{"compound": "Co2Ni3Si10", "space_group": "Immm", "method": "LDA", "density of states within about 0.4 eV of the Fermi level [states/eV per atom]": 0.164}
{"compound": "ZrNb3C4 (zirconium niobium carbide)", "space_group": "R-3m", "system": "point defect W_{Zr}, 1/4 substitution", "method": "PBEsol", "lattice constant a [Å]": 3.167, "lattice constant c [Å]": 31.03, "mean distance from the doped site to its 6 nearest neighbours [Å]": 2.218, "change in volume per atom [%]": -1.452}
{"compound": "MoGeSi", "space_group": "I4mm", "method": "PBE", "energy of formation [eV per atom]": -0.29}
{"compound": "InScAlN3", "space_group": "P3m1", "system": "neutral In-on-Sc antisite, 24-atom cell", "method": "r2SCAN", "mean outward shift of the defect site's first shell of neighbours [Å]": 0.039, "largest shift of a host atom [Å]": 0.045}
{"compound": "Sn2Ge5C", "space_group": "Pm", "method": "GFN1-xTB (tight binding)", "highest zone-centre vibration of the computed cell [cm⁻¹]": 605.0}
{"compound": "SnTaVS6 (tin tantalum vanadium sulfide)", "space_group": "P312", "method": "r2SCAN", "density of states within about 0.2 eV of the Fermi level [states/eV per atom]": 0.361, "spin polarisation near the Fermi level [%]": 43.92, "largest spin moment on one atom [μB]": 1.607}
{"compound": "In3Al2P3As2", "space_group": "R3m", "system": "(11-20) surface, 6.1 Å film", "method": "r2SCAN+D4", "remark": "doubtful: it includes the strain energy of another functional's geometry", "surface energy [J/m²]": 0.84}
{"compound": "TiO2-B(110) slab", "system": "10.7 Å thick", "method": "HSEsol", "ionization potential [eV]": 8.41, "experiment": "TiO2 (P42/mnm): ionisation energy 8.2 eV ((110) face)"}
{"compound": "ordered Na0.75Li0.25H", "space_group": "Pm-3m", "method": "PW91", "remark": "doubtful: the cell and its end members may not have kept one structure", "energy of mixing from LiH and NaH in the Fm-3m structure [meV/atom]": 44.95}
{"compound": "Ni2O3 (nickel oxide)", "space_group": "R-3c", "system": "(0001) surface plane, 8.8 Å thick", "method": "r2SCAN", "largest spin moment on one atom [μB]": 1.459}
{"compound": "Mg2Ti3SnO10", "space_group": "Cm", "method": "PBE", "remark": "doubtful: it includes the strain energy of another functional's geometry", "energy of mixing from MgTi2O5 and MgSn2O5 in the Cmcm structure [meV/atom]": 21.41}
{"compound": "ordered Ga1.5Al0.5O3", "space_group": "Cm", "system": "point defect O_{i}×, calculated in a cell of 30 atoms", "method": "PBEsol", "largest shift of a host atom [Å]": 0.632}
{"compound": "NbTi3Si2Ge2", "space_group": "Pmmm", "system": "Al substituting for Ge, 25% Al", "method": "PBEsol", "density of states within about 0.4 eV of the Fermi level [states/eV per atom]": 0.617}
{"compound": "P-AuBr", "system": "2D form, number of layers: 2", "method": "HSE06@PBE", "ionization potential [eV]": 5.74}
{"compound": "CrNbC2", "space_group": "P-6m2", "method": "PBE", "density of states within about 0.2 eV of the Fermi level [states/eV per atom]": 0.584, "mean Fermi velocity [10⁵ m/s]": 2.994}
{"compound": "ordered As2Se1.5S1.5", "system": "2D form", "method": "LDA", "remark": "doubtful: it relaxed to a cell whose proportions differ from the given one's by over 8%", "energy of formation [eV per atom]": -0.05}